BLYP predicts that KBiSe2 (R-3m) has a cell volume per atom of 33.2 Å³ per atom. Measurements on KBiSe2 (R-3m) find a volume of 30.22 Å³/atom (298 K, diffraction). rev-vdW-DF2 gives MnSO4 (Cmcm) a lattice parameter a of 5.324 Å, a lattice parameter b of 8.055 Å and a unit cell dimension c of 6.755 Å. As measured, it has a = 5.267, b = 8.046, c = 6.848 Å (diffraction, on the paper's own axes). r2SCANh gives spinel ZnGa2O4 (Fd-3m) a calculated electronic band gap of 4.22 eV. PBEsol predicts that cerussite (PbCO3) (Pnma) has a cell volume per atom of 13.3 Å³ per atom. When it is measured, the volume is 13.54 Å³/atom (diffraction). RPBE predicts that L10 FePt (P4/mmm) has a net spin moment of 1.69 μ_B/atom. In the lab, it shows a net moment of 1.7 μB/atom. HSEsol predicts that RbClO3 (R3m) has a calculated electronic band gap of 6.99 eV. MS2 predicts that Ba3Tb2P4S16 (Pbcn) (remark: 4f levels left out) has a calculated electronic band gap of 2.81 eV. B3LYP gives B1 LiCl a lattice parameter a of 5.177 Å. Measurements on LiCl (Fm-3m) find a = 5.13 Å (cF8).